Calculations on tetragonal PbAl4 (I4/m) with optB88-vdW (remark: without LO-TO splitting) yield a highest phonon wavenumber at q = 0 (without LO–TO splitting) of 242 cm⁻¹.
With r²SCAN, we obtain for Ba2ZnWO6 (Fm-3m) (remark: without LO-TO splitting) a highest phonon wavenumber at q = 0 (without LO–TO splitting) of 813 cm⁻¹. Experimentally, it has a highest zone-centre phonon of 822 cm⁻¹ (powder, Raman).
Calculations on NaTlBa2Br6 (R3) with r²SCAN (remark: without LO-TO splitting) yield a highest phonon wavenumber at q = 0 (without LO–TO splitting) of 132 cm⁻¹.
Calculations on orthorhombic ReB (Pnma) with r²SCAN (remark: without LO-TO splitting) yield a highest phonon wavenumber at q = 0 (without LO–TO splitting) of 732 cm⁻¹.